Computed values

AgKF5 in C2/m by HSE06 (remark: doubtful: it includes the strain energy of another functional's geometry) → enthalpy of formation -1.4 eV per atom
Zn5NbZr4 (110) surface in P4/mmm, slab thickness = 9.5 Å by PET-MAD-S 1.6 (machine-learned potential) → surface energy 1.8 J/m2
CuNbSe2 in P6_3mc by PBEsol+DMFT → largest lasting magnetic moment of any d shell in the paramagnetic regime 0.000 μ_B, maximum equal-time d-shell moment 1.703 μ_B
Al2PAs in C2/m, neutral Vac_P center, 32-atom simulation cell by HSE06 → D(E) averaged from about 0.4 eV below to about 0.4 eV above EF 0.107 states/eV per atom
SnZn3Ca4 in R-3m, In_Zn center (8-fold site), substitution level 1/12 by r²SCAN → D(E) averaged from about 0.4 eV below to about 0.4 eV above EF 0.522 states/eV per atom
Cu2HgSiS4 in Pmn21, Tl substituting for Hg, 1 in 4 by r²SCAN → lattice parameter a 7.731 Å, cell length b 6.426 Å, cell parameter along the c axis 6.285 Å, average nearest-neighbor distance at the 4-coordinate dopant site 2.783 Å, ΔV/V (per-atom volumes) 1.554 %
As2Sb2Te3 in C2/m by mBEEF → calculated VBM–CBM gap 0.0 eV
Ti2V3Si4 in P21/c, (010) surface, 12.8 Å film by HISS → D(E) averaged from about 0.2 eV below to about 0.2 eV above EF 0.296 states/eV per atom
GaRhZr in P-62m, Sc_Zr center, 5.56% Sc substitution by r²SCAN (remark: doubtful: the cells may differ in a second way, such as a distortion that only some of them made, so their differences needn't come from the stated change) → lattice parameter a 7.218 Å, cell parameter along the c axis 3.363 Å, average nearest-neighbor distance at the 13-coordinate dopant site 2.975 Å, ΔV/V (per-atom volumes) -0.057 %
Ba5Se4Te in I4/m by PBE0 → calculated VBM–CBM gap 3.3 eV
Mg3Lu2ScN3O3 in C2/m by HISS → cell volume per atom 11 Å3/atom
Cu2CaO4 in Pmna, S_O center (site 1 of 2), 6.25% S substitution by HSE06 → lattice parameter a 5.303 Å, cell length b 4.382 Å, cell parameter along the c axis 7.897 Å, average nearest-neighbor distance at the 2-coordinate dopant site 2.095 Å, ΔV/V (per-atom volumes) 6.562 %
purple gold (Al2Au), Si_Al center, substitution level 1/16 by PBEsol → D(E) averaged from about 0.4 eV below to about 0.4 eV above EF 0.275 states/eV per atom
Ga2PSb in Cm, (010) surface, 8.2 Å film by HSE06 → ionization energy 5.3 eV
TaLi3O4 in I-43m by PBEsol0 → calculated VBM–CBM gap 6.8 eV [lab value: TaLi3O4 (alloy, Fm-3m): band gap = 4.65 eV]
Nb2CdO6 in Amm2 by SCAN (remark: doubtful) → direction-averaged hole mass mh (harmonic mean) 2.633 mₑ
CuZr6Te2 in P31m, Se_Te center, substitution level 1/12 by r2SCAN+SOC (remark: doubtful: it includes the strain energy of another functional's geometry) → ΔE_sub -0.5 eV
Zn4Cu3Ag in P4/mmm, neutral Zn_Cu center (site 3 of 3), 32-atom simulation cell by LDA → D(E) averaged from about 0.4 eV below to about 0.4 eV above EF 0.248 states/eV per atom
InK6Te4Cl in P6_3mc by HSE06 (remark: doubtful: it includes the strain energy of another functional's geometry) → enthalpy of formation -1.2 eV per atom
InPu in P4/mmm by PET-OMat-S (machine-learned potential) → cell volume per atom 25 Å3/atom
CaBe2Ge2-type Pd2SrSb2 (100) surface, slab thickness = 11.6 Å by MS-B86bl → D(E) averaged from about 0.2 eV below to about 0.2 eV above EF 0.479 states/eV per atom
hP12-WB2 by PBEsol → D(E) averaged from about 0.4 eV below to about 0.4 eV above EF 0.275 states/eV per atom
InGaAl4P6 in P1 by GW (G0W0@r2SCAN) → calculated VBM–CBM gap 2.5 eV
TiZr2N in Immm, neutral C_i center, 36-atom simulation cell by r2SCAN+SOC → D(E) averaged from about 0.4 eV below to about 0.4 eV above EF 0.636 states/eV per atom